When Fe (Fm-3m) is measured, the volume is 11.58 Å³/atom (diffraction). cubic Fe (space group Fm-3m, No. 225) was studied in r2SCAN+SOC (remark: doubtful), where its V/N equals 9.9 Å^3/atom.